Hf1 Mo1 S8 Sn2 (space group C2/m) was studied in PET-OMAD-S (machine-learned potential) (remark: without LO-TO splitting), where its highest zone-center phonon equals 333 cm⁻¹.
Pd5Cu2Sb (space group I4/mmm) was studied in DFT (PBEsol) (remark: without LO-TO splitting), where its highest zone-center phonon equals 232 cm⁻¹.
Ba1 Pd5 (space group F4̄3m) was studied in DFT (r2SCAN) (remark: without LO-TO splitting), where its highest zone-center phonon equals 248 cm⁻¹.
Within EAM (force field), Co1 Fe2 Ni8 (space group C2/m) (remark: without LO-TO splitting) is found to have a highest zone-center phonon of 298 cm⁻¹.
Bi1 Ca2 I1 (space group R3̄m) was studied in MACE-MPA-0 (machine-learned potential) (remark: without LO-TO splitting), where its highest zone-center phonon equals 164 cm⁻¹.
Within PET-OMat-S (machine-learned potential), Fe1 Pd6 Sb1 (space group P4/mmm) (remark: without LO-TO splitting) is found to have a highest zone-center phonon of 202 cm⁻¹.
Within PET-MAD-S 1.6+D3(BJ) (machine-learned potential), C₂₈H₂₀N₂O₂S₂ (space group P2₁/c) (P = 2 GPa) (remark: without LO-TO splitting) is found to have a highest zone-center phonon of 3256 cm⁻¹.
Cu2 Ni5 Ru1 (space group P6̄m2) was studied in PET-OMat-S (machine-learned potential) (remark: without LO-TO splitting), where its highest zone-center phonon equals 285 cm⁻¹.
Within PET-OMat-S (machine-learned potential), Mo1 Ru1 Si1 (space group Pnma) (remark: without LO-TO splitting) is found to have a highest zone-center phonon of 415 cm⁻¹.
Within DFT (PBEsol), Nb3 P4 Ti1 (space group Pmm2) (remark: without LO-TO splitting) is found to have a highest zone-center phonon of 422 cm⁻¹.
Within PET-OMat-S (machine-learned potential), Bi1 Eu3 Na3 Sb2 (space group P6̄2m) (remark: without LO-TO splitting) is found to have a highest zone-center phonon of 198 cm⁻¹.
Within DFT (PBEsol), wurtzite germanium carbide (remark: without LO-TO splitting) is found to have a highest zone-center phonon of 754 cm⁻¹.
Within PET-OMat-S (machine-learned potential), Fe6GaTl (space group P4/mmm) (remark: without LO-TO splitting) is found to have a highest zone-center phonon of 258 cm⁻¹.
BaIrRhP2 (space group I-4m2) was studied in PET-OMat-S (machine-learned potential) (remark: without LO-TO splitting), where its highest zone-center phonon equals 372 cm⁻¹.
Within MACE-MPA-0 (machine-learned potential), Cu1 Fe1 Pd1 Pt1 (space group I4̄m2) (remark: without LO-TO splitting) is found to have a highest zone-center phonon of 219 cm⁻¹.
Within MACE-MPA-0 (machine-learned potential), ordered Hf₀.₅Zr₀.₅Cr₂ (space group P3̄m1) (remark: without LO-TO splitting) is found to have a highest zone-center phonon of 283 cm⁻¹.
Within EAM (force field), Co6 Ni1 Pt1 (space group Pmm2) (remark: without LO-TO splitting) is found to have a highest zone-center phonon of 313 cm⁻¹.
Within GFN1-xTB (tight binding), hexagonal-diamond germanium (remark: without LO-TO splitting) is found to have a highest zone-center phonon of 232 cm⁻¹. When it is measured, the highest zone-centre phonon is 299 cm⁻¹ (4-layer polytype, powder, Raman).
Within DFT-LDA, Ga1 Li1 Ni1 Rh1 (space group F4̄3m) (remark: without LO-TO splitting) is found to have a highest zone-center phonon of 474 cm⁻¹.
Ti2FeN (space group R-3m) was studied in hybrid DFT (HSE06) (remark: without LO-TO splitting), where its highest zone-center phonon equals 567 cm⁻¹.
Within PET-MAD-S 1.6 (machine-learned potential), Hg5 Mg2 S1 Te6 (space group Cm) (remark: without LO-TO splitting) is found to have a highest zone-center phonon of 326 cm⁻¹.
Within SOGGA, Nb1 Ni2 (space group Immm) (remark: without LO-TO splitting) is found to have a highest zone-center phonon of 250 cm⁻¹.
Within PET-OMat-S (machine-learned potential), Au2 Mg3 Ni1 (space group P4/mmm) (remark: without LO-TO splitting) is found to have a highest zone-center phonon of 291 cm⁻¹.
hcp nickel (space group P6₃/mmc) was studied in PET-OMat-S (machine-learned potential) (remark: without LO-TO splitting), where its highest zone-center phonon equals 292 cm⁻¹.
Mn1 Os4 V5 (space group P4/mmm) was studied in DFT (PBEsol) (remark: without LO-TO splitting), where its highest zone-center phonon equals 310 cm⁻¹.
Au1 H3 K1 (space group I4/mmm) was studied in vdW-DF2 (remark: without LO-TO splitting), where its highest zone-center phonon equals 1889 cm⁻¹.
Nb1 Re4 Ta2 (space group C2/m) was studied in DFT (PBEsol) (remark: without LO-TO splitting), where its highest zone-center phonon equals 256 cm⁻¹.
Cd4 S2 Se1 Te1 (space group P3m1) (uniaxial [0001] strain of -1%) was studied in MACE-MPA-0 (machine-learned potential) (remark: without LO-TO splitting), where its highest zone-center phonon equals 263 cm⁻¹.
Within BLYP, Au1 O2 Rh1 (space group R3̄m) (remark: without LO-TO splitting) is found to have a highest zone-center phonon of 588 cm⁻¹.
CTe₂ (carbon ditelluride) (space group Pbcn) (P = 0.5 GPa) was studied in rVV10 (remark: without LO-TO splitting), where its highest zone-center phonon equals 1058 cm⁻¹.
C₁₆H₆Cl₂N₄ (space group P2₁/c) (P = 4 GPa) was studied in HSE06+D3(BJ) (remark: without LO-TO splitting), where its highest zone-center phonon equals 3266 cm⁻¹.
Al2 Co2 Fe1 Ir1 Ti2 (space group P4̄m2) was studied in DFT (r2SCAN) (remark: doubtful; without LO-TO splitting), where its highest zone-center phonon equals 402 cm⁻¹.